DFT results

tetragonal tantalum phosphide in #109, uniaxial strain ∥ [001]: -2.4% | PBEsol (remark: without LO-TO splitting) | highest optical phonon frequency at Γ: 417 cm-1 [expt.: unstrained TaP (I41md): highest zone-centre phonon = 411 cm⁻¹ (single crystal, Raman at room temperature)]
Mg2SSe in P-4m2 | WC | theoretical direct band gap: 2.696 eV
tetragonal Sr3ZnIn2 in #123 | PBEsol | formation energy from the elements: -0.35 eV atom⁻¹
monoclinic Fe2Bi2O7 in #12 | LDA | total magnetic moment per atom: 0.55 μ_B/atom
CaAl2C2 in P-3m1 | PET-OMat-S+D3(BJ) (machine-learned potential) | lowest optical phonon frequency at Γ (imaginary shown as negative): 205.1 cm-1 | average lattice thermal conductivity at 300 K: 28.94 W/m·K | basal-plane (⊥ c) lattice thermal conductivity at T = 300 K: 33.69 W/m·K | c-axis phonon thermal conductivity κ_ph at T = 300 K: 19.44 W/m·K | average κ_L at 300 K (isotopically pure): 29.74 W/m·K
monoclinic BeCu2BrCl3 in #8, -1.6% (010) biaxial strain | GFN1-xTB (tight binding) | lowest optical phonon frequency at Γ (imaginary shown as negative): 64.48 cm-1
orthorhombic VRh2Pt in #40 | PBEsol | bulk elastic modulus: 287 GPa
Mo6SnPt in Pm-3 | r²SCAN | isotropic aggregate V_S: 3.061 km/s | elastic Debye temperature θ_D: 404.6 K